Crystal	Symmetry	System	Functional	Result	expt.
ordered CdS0.25Te0.25Se0.5	Pc, no. 7	-	HISS	calculated bandgap 2.01 eV	-
Bi1 Br1 Sr4 Te2	I4/mmm, no. 139	-	GAM	C13 10.93 GPa; C33 42.92 GPa; C44 12.99 GPa; VRH Poisson's ratio 0.235; vL (polycrystal) 3.158 km s⁻¹; shear sound speed (polycrystalline) 1.858 km s⁻¹	-
vacancy-ordered double perovskite Rb2SnCl6	Fm-3m, no. 225	+2% uniaxial strain parallel to [001]	evGW0@r²SCAN	calculated bandgap 5.73 eV	unstrained Rb2SnCl6 (Fm-3m): optical gap = 4.42 eV (powder, diffuse reflectance)
I6 Li2 Te1	P-31m, no. 162	-	HSE06+D3	lowest zone-centre optic mode frequency (negative when imaginary) 45.61 1/cm	-